First-principles data

Calculations on the (11-20) surface of GaSe (P63/mmc) (9.6 Å film) with DFT (r2SCAN) yield a work function φ of 5.23 eV. As measured, GaSe (P-6m2) has a work function of 5.2 eV (ultraviolet photoemission in ultrahigh vacuum). With PBE+D3(BJ), we obtain for Sb substituting for Sn in TiSn2Se6 (P-3m1) (1 in 8) a ΔE$_{sub}$ of 0.71 eV. With PET-OMAD-S (machine-learned potential), we obtain for a (11$\bar{2}$0)-oriented surface of delafossite RhCuO$_2$ (R$\bar{3}$m, no. 166) (7.7 Å thick film) a surface energy σ of 1.43 J/m². Calculations on a (010)-oriented surface of MoWGeSi$_3$ (Amm2, no. 38) (9.2 Å thick film) with DFT (r2SCAN) yield a work function φ of 4.26 eV. Calculations on the (11-20) surface of NbSiC2 (P63mc) (6.4 Å film) with DFT-PBEsol yield an average nearest-neighbor distance of 1.878 Å, a slab thickness d between the centres of the outermost atoms of 4.642 Å and a minimum distance between any two atoms of 1.781 Å. With DFT-PBEsol, we obtain for a neutral Co interstitial in CoNiSi4 (R-3m) (24-atom cell) a DOS within ~0.4 eV of E$_F$ of 0.218 states/eV per atom. With PET-OMat-S (machine-learned potential), we obtain for a (001)-oriented surface of indium telluride (InTe) (Fm$\bar{3}$m, no. 225) (6.3 Å thick film) a surface energy σ of 0.09 J/m². With PET-OMat-S (machine-learned potential), we obtain for AlBP2 (Imm2) (remark: doubtful: it includes the strain energy of another functional's geometry) an enthalpy of formation of -0.06 eV per atom.